DFT-PBEsol gives HfZr2NbO8 [P-4m2] a length of lattice vector a of 3.564 angstrom, a lattice parameter c of 10.21 angstrom, a crystallographic density Dx of 7.447 g/cm³ and a mean nearest-neighbour distance of 2.062 angstrom. PBE+D3(BJ) gives GaSBr [Pmmn] (-1.2% uniaxial strain along [010]) a length of lattice vector a of 3.548 angstrom, a unit-cell edge length b of 4.992 angstrom, a lattice parameter c of 7.740 angstrom, a crystallographic density Dx of 4.401 g/cm³, a mean nearest-neighbour distance of 2.461 angstrom and a d_min(S–first shell) of 2.414 angstrom. DFT (LDA) predicts that K3Cl2I [P-6m2] has a length of lattice vector a of 4.324 angstrom, a lattice parameter c of 11.80 angstrom, a crystallographic density Dx of 2.739 g/cm³, a mean nearest-neighbour distance of 3.131 angstrom, a d_min(I–first shell) of 3.349 angstrom and a longest I bond length in the first coordination shell of 3.349 angstrom. rev-vdW-DF2 predicts that AuFeOS [R3m] (under biaxial strain of +1.2% in the (0001) plane) has a length of lattice vector a of 2.899 angstrom, a lattice parameter c of 24.59 angstrom, a crystallographic density Dx of 8.375 g/cm³, a mean nearest-neighbour distance of 2.251 angstrom, a d_min(Fe–first shell) of 1.933 angstrom and a longest Fe bond length in the first coordination shell of 1.933 angstrom. DFT (LDA) gives Zr2N2S [P6_3/mmc] a length of lattice vector a of 3.571 angstrom, a lattice parameter c of 12.62 angstrom, a crystallographic density Dx of 5.777 g/cm³, a mean nearest-neighbour distance of 2.241 angstrom, a d_min(Zr–first shell) of 2.108 angstrom and a longest Zr bond length in the first coordination shell of 2.161 angstrom. Measurements on Zr2N2S (P63/mmc) find a = 3.602, c = 12.817 Å (powder, diffraction). DFT-PBEsol gives TiWAs2 [Imm2] (under biaxial strain of +0.5% in the (010) plane) a length of lattice vector a of 3.346 angstrom, a unit-cell edge length b of 3.372 angstrom, a lattice parameter c of 11.45 angstrom, a crystallographic density Dx of 9.808 g/cm³, a mean nearest-neighbour distance of 2.540 angstrom and a d_min(As–first shell) of 2.534 angstrom. DFT-PBEsol predicts that ordered LiTa0.5Nb0.5O3 [R3] (+1.5% [1-100] uniaxial strain) has a length of lattice vector a of 5.192 angstrom, a lattice parameter c of 13.74 angstrom, a crystallographic density Dx of 6.010 g/cm³, a mean nearest-neighbour distance of 1.932 angstrom, a d_min(Li–first shell) of 2.038 angstrom and a longest Li bond length in the first coordination shell of 2.305 angstrom. DFT-r2SCAN gives RuNiSi2 [Pmn21] a length of lattice vector a of 3.033 angstrom, a unit-cell edge length b of 5.422 angstrom, a lattice parameter c of 6.197 angstrom, a crystallographic density Dx of 7.038 g/cm³ and a mean nearest-neighbour distance of 2.333 angstrom. DFT-PBE gives PbSiO4 [I41md] a length of lattice vector a of 6.694 angstrom, a lattice parameter c of 6.117 angstrom, a crystallographic density Dx of 7.251 g/cm³ and a mean nearest-neighbour distance of 1.831 angstrom. DFT-r2SCAN gives ordered BaZr0.5Ti0.5O3 [P4/mmm] (+1.5% [110] uniaxial strain) a length of lattice vector a of 4.144 angstrom, a lattice parameter c of 8.143 angstrom, a crystallographic density Dx of 6.055 g/cm³, a mean nearest-neighbour distance of 2.186 angstrom, a d_min(Zr–first shell) of 2.072 angstrom and a longest Zr bond length in the first coordination shell of 2.133 angstrom. DFT-PBEsol gives NbW4 [Fmmm] a length of lattice vector a of 3.168 angstrom, a unit-cell edge length b of 4.485 angstrom, a lattice parameter c of 22.53 angstrom, a crystallographic density Dx of 17.19 g/cm³ and a mean nearest-neighbour distance of 2.727 angstrom. DFT-PBE gives MnFeNi6 [P4/mmm] (under biaxial strain of -1% in the (001) plane) a length of lattice vector a of 3.524 angstrom, a lattice parameter c of 7.186 angstrom, a crystallographic density Dx of 8.617 g/cm³, a mean nearest-neighbour distance of 2.492 angstrom, a d_min(Ni–first shell) of 2.492 angstrom and a longest Ni bond length in the first coordination shell of 2.537 angstrom. DFT-PBEsol predicts that AgAlAs2P2 [C2] has a length of lattice vector a of 10.21 angstrom, a unit-cell edge length b of 4.314 angstrom, a lattice parameter c of 7.196 angstrom, a crystallographic density Dx of 4.713 g/cm³, a mean nearest-neighbour distance of 2.369 angstrom and an angle β between the conventional lattice vectors a and c of 129.6 °. DFT-PBE gives simple cubic Bi [Pm-3m] (pressure: 2 GPa) a length of lattice vector a of 3.232 angstrom, a crystallographic density Dx of 10.28 g/cm³, a mean nearest-neighbour distance of 3.232 angstrom, a d_min(Bi–first shell) of 3.232 angstrom, a longest Bi bond length in the first coordination shell of 3.232 angstrom and a volumetric change of -3.811 %. As measured, Bi (phase not stated) at ambient pressure has a density of 9.8 g/cm³ (solid phase). PBE+U predicts that Sr3CoPtO6 [Cc] has a length of lattice vector a of 9.421 angstrom, a unit-cell edge length b of 9.695 angstrom, a lattice parameter c of 6.744 angstrom and an angle β between the conventional lattice vectors a and c of 92.20 °. DFT-PBE gives magnesiochromite (MgCr2O4) (pressure: 5 GPa) a length of lattice vector a of 8.345 angstrom, a crystallographic density Dx of 4.396 g/cm³, a mean nearest-neighbour distance of 1.976 angstrom and an average nearest-neighbor distance at the 4-coordinate O site of 1.990 angstrom. When MgCr2O4 (spinel, Fd-3m) at ambient pressure is measured, a = 8.338 Å (298 K) and the density is 4.43 g/cm³ (calculated X-ray density). DFT-PBE gives ordered In0.5Ga0.5Se0.25Te0.75 [Fmm2] (+4.5% [010] uniaxial strain) a length of lattice vector a of 6.678 angstrom, a unit-cell edge length b of 12.50 angstrom, a crystallographic density Dx of 5.538 g/cm³, a mean nearest-neighbour distance of 2.764 angstrom, a d_min(Te–first shell) of 2.681 angstrom and a longest Te bond length in the first coordination shell of 2.687 angstrom. DFT-PBE gives HgMg2S3 [P6_3mc] a length of lattice vector a of 4.102 angstrom, a lattice parameter c of 20.03 angstrom, a crystallographic density Dx of 3.930 g/cm³ and a mean nearest-neighbour distance of 2.487 angstrom. DFT-PBE predicts that SmNi9Ga2 [R-3m] has a length of lattice vector a of 4.863 angstrom and a lattice parameter c of 22.96 angstrom. DFT-PBEsol gives La2NiTi3O10 [I-4m2] (+1.5% biaxial strain in the (110) plane) a length of lattice vector a of 3.796 angstrom, a lattice parameter c of 26.19 angstrom, a crystallographic density Dx of 5.636 g/cm³, a mean nearest-neighbour distance of 1.980 angstrom, a d_min(O–first shell) of 1.826 angstrom and a longest O bond length in the first coordination shell of 1.957 angstrom. DFT-PBEsol predicts that ZnSiO3 [Imm2] (+1.2% biaxial strain in the (100) plane) has a length of lattice vector a of 2.736 angstrom, a unit-cell edge length b of 10.99 angstrom, a lattice parameter c of 5.938 angstrom, a crystallographic density Dx of 5.261 g/cm³, a mean nearest-neighbour distance of 1.846 angstrom and a d_min(O–first shell) of 1.791 angstrom. In the lab, unstrained ZnSiO3 (ilmenite, R-3) shows a density of 5.253 g/cm³ (X-ray density, powder X-ray diffraction). r2SCAN+D3(BJ) gives CdSnO2 [P4mm] (at 0.5 GPa) a length of lattice vector a of 3.879 angstrom, a lattice parameter c of 4.374 angstrom, a crystallographic density Dx of 6.639 g/cm³, a mean nearest-neighbour distance of 2.182 angstrom, a d_min(Sn–first shell) of 2.165 angstrom and a longest Sn bond length in the first coordination shell of 2.165 angstrom. DFT-PBEsol predicts that CsKMgSe2 [P-4m2] has a length of lattice vector a of 4.844 angstrom, a lattice parameter c of 7.143 angstrom, a crystallographic density Dx of 3.510 g/cm³ and a mean nearest-neighbour distance of 2.978 angstrom. PBE+U predicts that GdPb2Sn3 [P-421m] has a length of lattice vector a of 6.159 angstrom and a lattice parameter c of 13.38 angstrom. DFT-r2SCAN predicts that Hf8C5 [R-3m] (under biaxial strain of -1% in the (0001) plane) has a length of lattice vector a of 6.477 angstrom, a lattice parameter c of 16.04 angstrom, a crystallographic density Dx of 12.72 g/cm³, a mean nearest-neighbour distance of 2.256 angstrom, a d_min(C–first shell) of 2.245 angstrom and a longest C bond length in the first coordination shell of 2.301 angstrom. DFT-PBEsol predicts that ordered In0.75Ga0.25P0.5As0.5 [Cm] (under biaxial strain of +3% in the (001) plane) has a length of lattice vector a of 14.19 angstrom, a unit-cell edge length b of 4.278 angstrom, a lattice parameter c of 7.039 angstrom, a crystallographic density Dx of 4.968 g/cm³, a mean nearest-neighbour distance of 2.503 angstrom and a d_min(P–first shell) of 2.388 angstrom. DFT-PBEsol gives ordered Mg0.25Zn0.75O [I-42m] a length of lattice vector a of 4.554 angstrom, a lattice parameter c of 9.104 angstrom, a crystallographic density Dx of 5.003 g/cm³, a mean nearest-neighbour distance of 1.969 angstrom, a d_min(Mg–first shell) of 1.965 angstrom and a longest Mg bond length in the first coordination shell of 1.965 angstrom. DFT-r2SCAN predicts that ordered CdS0.5Se0.5 [Cm] has a length of lattice vector a of 15.70 angstrom, a unit-cell edge length b of 4.255 angstrom, a lattice parameter c of 10.11 angstrom, a crystallographic density Dx of 5.135 g/cm³, a mean nearest-neighbour distance of 2.577 angstrom and an angle β between the conventional lattice vectors a and c of 105.3 °. DFT-PBEsol predicts that ordered Ba0.5Sr0.5TiO3 [Amm2] has a length of lattice vector a of 7.848 angstrom, a unit-cell edge length b of 5.581 angstrom, a lattice parameter c of 5.592 angstrom, a crystallographic density Dx of 5.651 g/cm³, a mean nearest-neighbour distance of 2.069 angstrom and a d_min(Sr–first shell) of 2.681 angstrom. DFT-PBE gives wurtzite InP [P6_3mc] a length of lattice vector a of 4.206 angstrom, a lattice parameter c of 6.901 angstrom, a crystallographic density Dx of 4.578 g/cm³, a mean nearest-neighbour distance of 2.578 angstrom, a d_min(In–first shell) of 2.578 angstrom and a longest In bond length in the first coordination shell of 2.586 angstrom. Measurements on InP (F-43m) find a density of 4.78 g/cm³ (single crystal, 298 K). Measurements on InP (P63mc) find a = 4.142, c = 6.801 Å (nanostructure, X-ray diffraction). PBE+U gives Gd2PtIn8 [P4/mmm] a length of lattice vector a of 4.723 angstrom and a lattice parameter c of 12.19 angstrom. DFT (LDA) predicts that Hf2IrAgSn2 [R3m] (+0.8% [1-100] uniaxial strain) has a length of lattice vector a of 4.477 angstrom, a lattice parameter c of 21.70 angstrom, a crystallographic density Dx of 11.89 g/cm³, a mean nearest-neighbour distance of 2.674 angstrom, a d_min(Sn–first shell) of 2.695 angstrom and a longest Sn bond length in the first coordination shell of 3.146 angstrom.